orthorhombic Ba3 O9 Ti2 Zr1 (Amm2, orthorhombic) by TPSS → calculated smallest direct gap 2.888 eV
In5Cl9 (R-3c), at 6 GPa by HSE06@PBE → calculated smallest direct gap 2.902 eV
hexagonal gallium nitride, +2.4% strain applied along the [1-100] axis by GW (G₀W₀@PBEsol) → calculated smallest direct gap 2.922 eV; vs measured: unstrained GaN (wurtzite, P63mc): band gap = 3.4 eV (optical)
tetragonal Ba1 O6 Sr1 Zr2 (P4/mmm, tetragonal) by PBE0@PBE → calculated smallest direct gap 6.122 eV